Computed values

As2GaN3 [P3m1, no. 156] / HSE06 (remark: doubtful: it relaxed to a cell whose proportions differ from the given one's by over 8%) / mean atomic volume: 17.9 Å3/atom
C15 LaRh2 [Fd-3m, no. 227] / MACE-MPA-0 (machine-learned potential) / mean atomic volume: 19.2 Å3/atom; vs measured: volume 18.49 Å³/atom (diffraction)
CuAuIn4 [P4/mmm, no. 123] / r2SCAN / mean atomic volume: 22.2 Å3/atom
K2GeH6 [Fm-3m, no. 225] / HSE06 / mean atomic volume: 13.8 Å3/atom
NiSnF6 [R-3, no. 148] / PBEsol / mean atomic volume: 13.0 Å3/atom; vs measured: volume 13.18 Å³/atom (diffraction)
TiAg4Al [Cmmm, no. 65] / EAM (force field) / mean atomic volume: 17.7 Å3/atom
BaPdS2O6 [C2/c, no. 15] / AM05 / mean atomic volume: 16.1 Å3/atom
Hf4PdAg [Cmmm, no. 65] / HSE06 / mean atomic volume: 20.1 Å3/atom
V3Cr2W7 [Immm, no. 71], +2.4% biaxial strain in the (100) plane / r2SCAN / mean atomic volume: 14.8 Å3/atom
Hf2Ru [I4/mmm] / SCAN / mean atomic volume: 17.9 Å3/atom
Ca2STe [R3m, no. 160] / PBEsol / mean atomic volume: 26.9 Å3/atom
FrAgF5 [C2/m, no. 12] / SOGGA11 (remark: doubtful: it relaxed to a cell whose proportions differ from the given one's by over 8%) / mean atomic volume: 25.0 Å3/atom
Ba2Zn2As2O [I4/mmm, no. 139] / PBEsol / mean atomic volume: 22.6 Å3/atom
Ti2N2O [I4/mmm, no. 139] / vdW-DF3-opt1 / mean atomic volume: 14.0 Å3/atom
Sr2YAgSe4 [P2/m, no. 10] / vdW-DF-cx / mean atomic volume: 26.8 Å3/atom
Ga4P2AsSb [P3m1, no. 156] / WC / mean atomic volume: 23.2 Å3/atom
Pb2Sb2O4BrCl [Amm2], +1.6% uniaxial strain along [001] / BEEF-vdW / mean atomic volume: 20.9 Å3/atom
InGa2P3 [I-4m2, no. 119], at 4 GPa / r2SCAN / mean atomic volume: 21.0 Å3/atom
CuZr3N4 [I4/mmm, no. 139] / r2SCAN / mean atomic volume: 11.7 Å3/atom
PdPt5Fe2 [I4/mmm, no. 139] / r²SCAN+rVV10 (remark: not the ground state) / mean atomic volume: 14.5 Å3/atom
InGaSTe [P1, no. 1] / LDA / mean atomic volume: 25.9 Å3/atom
Mg6Au2Pd [P-3m1] / r2SCAN / mean atomic volume: 18.2 Å3/atom
LaPt3Zn2 [P6/mmm] / PBEsol / mean atomic volume: 17.6 Å3/atom
MgZnO2 [P-6m2, no. 187] / PBEsol / mean atomic volume: 11.2 Å3/atom
BaYAg4 [C2/m, no. 12] / PBEsol / mean atomic volume: 24.5 Å3/atom
Sc2InAl3N6 [P-3m1, no. 164], +0.8% biaxial strain in the (0001) plane / PET-OMAD-S (machine-learned potential) / mean atomic volume: 10.1 Å3/atom
Hf2TiPt9 [P-3m1, no. 164], -0.75% biaxial strain in the (0001) plane / PBEsol / mean atomic volume: 15.4 Å3/atom
CsKCd2P2 [P-3m1, no. 164] / r2SCAN / mean atomic volume: 30.2 Å3/atom
Ba2SeF2 [I4/mmm, no. 139] / r2SCAN / mean atomic volume: 24.4 Å3/atom
WRh2Al [I4/mmm, no. 139] / PBEsol / mean atomic volume: 14.1 Å3/atom
SrClBr [R-3m, no. 166], -0.5% biaxial strain in the (11-20) plane / r2SCAN / mean atomic volume: 31.1 Å3/atom
CaC2N2Se2 [C2/c, no. 15] / PBEsol+D3(BJ) / mean atomic volume: 17.3 Å3/atom